DFT results

- scandium oxide (Sc2O3) (R-3c), at the lattice parameters of In2O3: HSE06 computed band-gap energy 5.66 eV; vs experiment: unstrained Sc2O3 (Ia-3): band gap = 5.9 eV (single crystal)
- MnSeO4 (Ama2): r²SCAN+rVV10 (remark: doubtful: so small a gap may close between the k-points) computed band-gap energy 0.03 eV
- CdBr2, sheet, on the lattice of CdCl2: HSE06 computed band-gap energy 4.63 eV
- 1T-HfS2 (P-3m1), +1.12% shear strain between [1-100] and [0001]: PBE+D3(BJ) computed band-gap energy 0.85 eV; vs experiment: unstrained HfS2 (P-3m1): band gap = 2.0 eV (indirect)
- lanthanum niobium oxide (LaNbO4) (P-4m2): MS2 computed band-gap energy 1.64 eV; vs experiment: LaNbO4 (C2/c): optical gap = 4.35 eV (from a fit that allows for excitons, at an unstated temperature, by diffuse reflectance, on a powder)
- Si6GeSn5 (Cm): PBEsol computed band-gap energy 0.00 eV
- hafnium zirconium oxide (HfZrO4) (P2_1/m): PBE0@PBE computed band-gap energy 6.98 eV
- Ga2In2N3As (Pm), -1.5% strain applied along the [100] axis: HSE06 (remark: doubtful: the step to a band edge, which was taken from another method's bands, may not hold here) computed band-gap energy 0.00 eV
- hexagonal FeTe, -1% strain applied along the [0001] axis: PBEsol computed band-gap energy 0.00 eV
- cubic perovskite CaSnO3 (Pm-3m): GW (G0W0@PBE) computed band-gap energy 2.86 eV; vs experiment: CaSnO3 (perovskite, Pnma): optical gap = 4.44 eV
- AgBiSeTe (R3m), -1.2% biaxial strain in the (11-20) plane: HSE06@PBE computed band-gap energy 1.17 eV
- Al3NO3 (R-3m): HSE06@PBE computed band-gap energy 5.57 eV
- barium telluride (BaTe) (Fm-3m), at the lattice parameters of SrTe: GW (G0W0@PBE) computed band-gap energy 2.21 eV
- TiZrO4 (R-3m), on the lattice of HfZrO4: PBEsol computed band-gap energy 1.39 eV; vs experiment: unstrained TiZrO4 (alloy, Pbcn): band gap = 3.65 eV (diffuse reflectance at room temperature)
- hexagonal ZnSe: PW91 computed band-gap energy 1.36 eV; vs experiment: band gap = 2.79 eV (hexagonal)
- GaAlN2 (P3m1): LDA computed band-gap energy 2.90 eV
- Cd2TeS (P4/mmm): WC computed band-gap energy 0.00 eV
- InGaPSb (Pmm2), +1.6% biaxial strain in the (010) plane, other dimensions held: optB88-vdW computed band-gap energy 0.00 eV
- Pb2Ge2SeTe3 (Pmmm): PBE (remark: doubtful: the gap is so narrow that the bands may be crossed or inverted) computed band-gap energy 0.04 eV
- OsSbS (P21/c): HSE06 computed band-gap energy 1.92 eV; vs experiment: band gap = 1.2 eV (thermal gap, from data above 700 K, resistivity vs temperature)
- Cu4NH (P-43m), on the lattice of Cu4NF: PBE computed band-gap energy 0.00 eV
- SnGeSi4 (Imm2): revPBE computed band-gap energy 0.34 eV
- 2H-ZnS, +2% (10-10) biaxial strain, out-of-plane dimension fixed: PBE+D3(BJ) computed band-gap energy 1.83 eV; vs experiment: unstrained ZnS (2H, P63mc): band gap = 3.91 eV (2 K, gap at Gamma)
- PbMnO3 (P63/mmc): HSE06 computed band-gap energy 2.69 eV
- Sc2InAlN4 (Pmmm), at 20 GPa: r²SCAN computed band-gap energy 1.20 eV
- zirconium platinum sulfide (ZrPtS4) (P2/m): LDA computed band-gap energy 0.48 eV
- HgCd3S3Se (P3m1): HSE06@PBE computed band-gap energy 1.32 eV
- In4Ga4S3Se5 (P3m1), +6.75% shear strain between [1-100] and [0001]: PBE+D3 (remark: doubtful: the cell's symmetry or starting geometry may have kept it from a lower structure) computed band-gap energy 0.58 eV
- wurtzite MgTe: LDA computed band-gap energy 2.13 eV; vs experiment: band gap = 3.49 eV (β, wurtzite, direct)
- Mg3AlGaO6 (R3m): r²SCAN computed band-gap energy 3.70 eV
- HfZr3O8 (I-42m): HSE06@PBE computed band-gap energy 6.19 eV
- zinc-blende SiGe (F-43m): LDA+SOC computed band-gap energy 0.46 eV; vs experiment: Si0.5Ge0.5 (alloy, amorphous): optical gap = 1.45 eV (film, hydrogenated a-Si,Ge:H, about 50 at.% Ge, glow discharge, Tauc plot)